Calculated properties

Crystal  Symmetry  System  Method  Length of lattice vector a [Å]  Lattice parameter b [Å]  Theoretical density [g/cc]  Average nearest-neighbour interatomic distance [Å]  Distance from carbon to the closest atom in its first coordination shell [Å]  Longest C–neighbour distance in the first coordination sphere [Å]  expt.
C$_2$H$_9$N$_{11}$O$_8$  C2/c  at 1 GPa  r2SCAN+D3(BJ)  11.44  8.074  2.021  1.142  1.310  1.368  C2H9N11O8 (C2/c): a = 11.682, b = 8.145, c = 13.002 Å (single crystal, 85 K, single-crystal X-ray diffraction, on the paper's own axes)